Simulation summary

Cl4HLi5 (I4/mmm), [110] axis strained uniaxially by +2% by hybrid DFT (HSE06) => lattice constant a 3.558 Å, unit-cell parameter c 24.80 Å, mass density 1.879 g/cm^3, avg. NN distance r_NN 2.296 Å, shortest H–neighbor distance in the first coordination shell 2.047 Å, maximum first-shell bond length around hydrogen 2.047 Å
CuLuSb2 (P4/nmm) by DFT (r2SCAN) => lattice constant a 4.236 Å, unit-cell parameter c 9.798 Å, mass density 9.105 g/cm^3, avg. NN distance r_NN 2.855 Å
RhCo3Ni2 (Amm2), -2.4% biaxial strain in the (001) plane by DFT (PBEsol) => lattice constant a 3.941 Å, b 7.365 Å, unit-cell parameter c 4.439 Å, mass density 10.24 g/cm^3, avg. NN distance r_NN 2.424 Å, shortest Ni–neighbor distance in the first coordination shell 2.413 Å
AlGe2O6Ta (R3) by rev-vdW-DF2 => lattice constant a 5.004 Å, unit-cell parameter c 19.69 Å, mass density 5.241 g/cm^3, avg. NN distance r_NN 1.942 Å
H3LiO2 (C2/m), ε_biax = -1.5% in the (001) plane by HSE06+D3 => lattice constant a 7.162 Å, b 8.069 Å, unit-cell parameter c 3.141 Å, mass density 1.619 g/cm^3, avg. NN distance r_NN 1.146 Å, shortest O–neighbor distance in the first coordination shell 0.966 Å; vs lab value: H3LiO2 (C2/m): a = 7.37, b = 8.26, c = 3.19 Å (diffraction, on the paper's own axes); unstrained H3LiO2 (monoclinic, C2/m): density = 1510 kg/m³ (298 K)
ordered LaNiSn0.5Si0.5As (P4mm), ε_biax = -0.5% in the (001) plane by DFT (r2SCAN) => lattice constant a 4.187 Å, unit-cell parameter c 9.838 Å, mass density 6.661 g/cm^3, avg. NN distance r_NN 2.571 Å, shortest Sn–neighbor distance in the first coordination shell 2.507 Å, maximum first-shell bond length around tin 2.642 Å
CrP4V3 (Pm) by DFT (r2SCAN) => lattice constant a 5.436 Å, b 3.155 Å, unit-cell parameter c 6.061 Å, mass density 5.252 g/cm^3, avg. NN distance r_NN 2.320 Å, angle between the a and c axes of the conventional cell 90.27 °
SOBr2 (P21/m) by r2SCAN+D3(BJ) => lattice constant a 4.218 Å, b 11.63 Å, unit-cell parameter c 4.351 Å, mass density 3.249 g/cm^3, avg. NN distance r_NN 1.869 Å, angle between the a and c axes of the conventional cell 95.48 °
AgCa2Ga4Pd3 (P-4m2) by DFT (r2SCAN) => lattice constant a 4.190 Å, unit-cell parameter c 10.91 Å, mass density 6.816 g/cm^3, avg. NN distance r_NN 2.663 Å, shortest Ga–neighbor distance in the first coordination shell 2.496 Å, maximum first-shell bond length around gallium 2.575 Å
Ta2MoPd9 (P4/mmm), +2.4% biaxial strain in the (001) plane by DFT (PBEsol) => lattice constant a 4.010 Å, unit-cell parameter c 11.40 Å, mass density 12.83 g/cm^3, avg. NN distance r_NN 2.724 Å, shortest Pd–neighbor distance in the first coordination shell 2.688 Å, maximum first-shell bond length around palladium 2.836 Å
GaAl2P3 (P3m1) by DFT (r2SCAN) => lattice constant a 3.865 Å, unit-cell parameter c 9.464 Å, mass density 2.938 g/cm^3, avg. NN distance r_NN 2.365 Å, shortest P–neighbor distance in the first coordination shell 2.365 Å, maximum first-shell bond length around phosphorus 2.371 Å
LaNiRhSn2 (P4/nmm) by DFT (r2SCAN) => lattice constant a 4.453 Å, unit-cell parameter c 10.54 Å, mass density 8.549 g/cm^3, avg. NN distance r_NN 2.731 Å, shortest Sn–neighbor distance in the first coordination shell 2.524 Å, maximum first-shell bond length around tin 2.641 Å
Co3CuPt2 (C2/m), ε_biax = -0.75% in the (001) plane by DFT (r2SCAN) => lattice constant a 8.395 Å, b 2.651 Å, unit-cell parameter c 7.384 Å, mass density 13.85 g/cm^3, avg. NN distance r_NN 2.503 Å, shortest Pt–neighbor distance in the first coordination shell 2.585 Å
OSn (Cmc21) by rVV10 => lattice constant a 4.620 Å, b 5.314 Å, unit-cell parameter c 12.23 Å, mass density 5.958 g/cm^3, avg. NN distance r_NN 2.183 Å; vs lab value: a = 5, b = 5.72, c = 11.12 Å (diffraction, on the paper's own axes); OSn (tetragonal, P4/nmm): density = 6.446 g/cm³
rhombohedral LaNiO3, ε_biax = +3% in the (0001) plane by DFT (r2SCAN) => lattice constant a 5.588 Å, unit-cell parameter c 12.78 Å, mass density 7.078 g/cm^3, avg. NN distance r_NN 2.063 Å, shortest O–neighbor distance in the first coordination shell 1.957 Å, maximum first-shell bond length around oxygen 1.957 Å; vs lab value: unstrained LaNiO3 (perovskite, R-3c): density = 7.212 g/cm³ (from unit-cell volume); unstrained LaNiO3 (pseudocubic perovskite, R-3c): a = 3.84 Å
CoPt6Sn (P4/mmm), ε_biax = +2% in the (001) plane by DFT (PBEsol) => lattice constant a 3.996 Å, unit-cell parameter c 7.668 Å, mass density 18.29 g/cm^3, avg. NN distance r_NN 2.733 Å, shortest Co–neighbor distance in the first coordination shell 2.703 Å, maximum first-shell bond length around cobalt 2.825 Å